Simulation summary

stannite-type Cu2ZnSnSe4 | SevenNet-0 (machine-learned potential) | volume per atom: 23.9 Å3/atom; vs observed: volume 22.93 Å³/atom (diffraction)
ordered HfTe0.25Se0.75 (C2, no. 5), +0.8% biaxial strain in the (010) plane | PBEsol | volume per atom: 20.1 Å3/atom
Y2ZrIr3 intermetallic (P4/mmm, no. 123), -2% biaxial strain in the (001) plane | r2SCAN | volume per atom: 18.8 Å3/atom
molybdenum indium carbide Mo2In2C (P63/mmc, no. 194), +1% biaxial strain in the (0001) plane | BEEF-vdW | volume per atom: 17.3 Å3/atom
Ta5WRu6 (Immm) | PBEsol | volume per atom: 15.3 Å3/atom
ordered Sn0.5Ge0.5Se (Imma, no. 74) | PET-OMAD-S (machine-learned potential) | volume per atom: 23.9 Å3/atom
WRh2 intermetallic (I4/mmm, no. 139) | HSE12s | volume per atom: 14.1 Å3/atom
MnCo4Al5 intermetallic (P4/mmm, no. 123), -0.75% uniaxial strain along [100] | PBEsol | volume per atom: 11.5 Å3/atom
strontium tin selenide SrSnSe2 (Cm, no. 8) | MACE-MPA-0 (machine-learned potential) | volume per atom: 30.1 Å3/atom
CrNi2Rh intermetallic (P4/mmm, no. 123) | PET-OMat-S (machine-learned potential) | volume per atom: 12.0 Å3/atom
Na6CdSn2 intermetallic (C2/m, no. 12) | revTPSS | volume per atom: 29.2 Å3/atom
WHf3O8 (Immm) | PBEsol | volume per atom: 12.1 Å3/atom
MgCo2AsP (Cm, no. 8) | r2SCAN | volume per atom: 13.8 Å3/atom
Pt3Cu7 intermetallic (Amm2, no. 38) | PBEsol | volume per atom: 12.6 Å3/atom
zirconium nickel antimonide ZrNi2Sb2 (I4/mmm, no. 139) | PBEsol | volume per atom: 17.8 Å3/atom
HfMoS2Te2 (P-6m2, no. 187) | rev-vdW-DF2 | volume per atom: 22.1 Å3/atom